Task: estimate the r2SCAN result for Rb2TeSe4 (C2/m).
Answer: ε_inf 7.13

Q: What does r2SCAN give for zinc-blende BeSe (F-43m)?
A: The ε_inf is 5.58.
In the lab, BeSe (F-43m) shows an electronic permittivity of 6.1.

Task: estimate the HSE06+D3 result for NaCuSe (P63/mmc).
Answer: ε_inf 6.24, lowest zone-centre optical mode frequency 65 cm^-1 and maximum phonon frequency ω_max at Γ (with NAC) 250 cm^-1

Task: estimate the r2SCAN result for BaPa2O6 (I4/mmm).
Answer: ε_inf 5.12, lowest zone-centre optical mode frequency 80 cm^-1 and maximum phonon frequency ω_max at Γ (with NAC) 623 cm^-1